Simulation summary

- triclinic Pb2HgSeTe2 [P1]: MACE-MPA-0 (machine-learned potential) volume per atom 33.5 Å^3/atom
- hexagonal ScHAt2 [P63/mmc]: rVV10 enthalpy of formation -0.93 eV atom⁻¹
- tetragonal Hf2RhPt3 [P4mm]: DFT-HSE06 (remark: without LO-TO splitting) top zone-centre optical mode 183 cm-1
- orthorhombic CdCu2O3 [Pmmn]: SCAN (remark: doubtful: it includes the strain energy of another functional's geometry) enthalpy of formation -0.89 eV atom⁻¹
- tetragonal HfRu2Si2 [I4/mmm]: DFT-r2SCAN volume per atom 15.3 Å^3/atom
- cubic Cr3Si [Pm-3n], -2% biaxial strain in the (111) plane: OFR2 volume per atom 10.8 Å^3/atom; vs experimental value: unstrained Cr3Si (Pm-3n): volume = 11.81 Å³/atom (diffraction)
- trigonal Pt9MgAl2 [P-3m1], on the lattice of Pt9Al2Ga: DFT-r2SCAN (remark: without LO-TO splitting) top zone-centre optical mode 287 cm-1
- cubic Ba3SrO4 [Pm-3m]: DFT-r2SCAN (remark: doubtful: the cell and its end members may not have kept one structure) ΔH_mix relative to BaO (Fm-3m) and SrO (Fm-3m) 36.04 meV/atom
- monoclinic MgZnHf4In6 [C2/m]: DFT-r2SCAN enthalpy of formation -0.24 eV atom⁻¹
- tetragonal PdNi2ZnCd2 [I4mm]: DFT-PBEsol volume per atom 14.2 Å^3/atom
- Cd2Zn3S2Se3 [Imm2], -1.5% uniaxial strain along [010]: DFT-r2SCAN volume per atom 23.5 Å^3/atom
- PdAuNi2Sn8 [I4/mmm]: PET-OMat-S (machine-learned potential) polycrystalline shear wave velocity 1.022 km s⁻¹, θD from the mean sound velocity 122.0 K
- HfSn2GeO8 [Immm]: DFT-PBEsol electron effective mass 0.26 m₀
- hexagonal CaAuAs [P63mc]: rSCAN enthalpy of formation -0.97 eV atom⁻¹
- hexagonal Co3N [P6322]: rMS-RPBEl net spin moment 0.81 μB/atom
- rhombohedral SrPdH2 [R-3m], on the lattice of BaPdH2: BEEF-vdW (remark: without LO-TO splitting) top zone-centre optical mode 1687 cm-1